Calculated properties

Task: estimate the GW (G0W0@r2SCAN) result for ordered Zr₀.₅Ti₀.₅SeHBr [R3m] (biaxial ε_∥ = -1.5%, (0001) plane).
Answer: theoretical band-gap energy 2.4 eV

Q: What does DFT-PBEsol give for ordered Ta₀.₅Nb₀.₅Au₃Zn₂ [P4/mmm]?
A: The theoretical band-gap energy is 0.0 eV.

Q: What does DFT-HSE06 give for scheelite ErAsO₄ (cell parameters taken from GdAsO₄)?
A: The theoretical band-gap energy is 5.5 eV.

Q: What does DFT-HSE06 give for B2 RhAl [Pm3̄m]?
A: The theoretical band-gap energy is 0.0 eV.

Task: estimate the DFT-HSE06 result for Ba₂TaGeO₆ [P4/mmm] (cell parameters taken from Ba₂TaSnO₆).
Answer: theoretical band-gap energy 0.0 eV

Task: estimate the DFT-HSE06 result for Mg₂HfAl [P4/mmm].
Answer: theoretical band-gap energy 0.0 eV

Task: estimate the DFT-PBEsol result for HfCoNiSi₃ [R3m] (biaxial ε_∥ = +0.5%, (0001) plane).
Answer: theoretical band-gap energy 0.0 eV

Q: What does DFT-HSE06 give for Mo3Rh2Cu3 [R32]?
A: The theoretical band-gap energy is 0.0 eV.

Task: estimate the DFT-r2SCAN result for Ti₃NbC₂N₂ [R3̄m] (pressurized to 12 GPa).
Answer: theoretical band-gap energy 0.0 eV

Task: estimate the HSE06+D3 result for tetragonal urea (CH₄N₂O) (pressurized to 1 GPa).
Answer: theoretical band-gap energy 6.8 eV
As measured, CH4N2O (P-421m) at ambient pressure has an optical gap of 6.18 eV (optical data).

Q: What does revTPSS give for Mo4SSe3Te4 [Cm] (+2.4% shear strain between [010] and [100])?
A: The theoretical band-gap energy is 0.6 eV.

Q: What does WC give for La2Pt5Si2 [P4/mmm]?
A: The theoretical band-gap energy is 0.0 eV.